compound & space group & case & theory & result & observed \\
\hline
Ti$_{5}$Co$_{2}$ & C2/c & - & PBEsol & G$_{VRH}$ 35.45 GPa; E$_{Hill}$ 96.30 GPa; Poisson's ratio ν$_{H}$ in the Hill approximation 0.358; longitudinal wave speed c$_{L}$ in a polycrystal 5.288 km/s; v$_{t}$ (polycrystal) 2.485 km/s; Debye temperature from elastic constants 339.5 K & - \\
ordered In$_{0.4}$Ga$_{0.6}$N & R3m & +0.5% uniaxial deformation along [11$\bar{2}$0] & BLYP & calculated minimum direct band gap 0.332 eV & In0.4Ga0.6N (alloy, P63mc): band gap = 2.05 eV (film, optical transmission) \\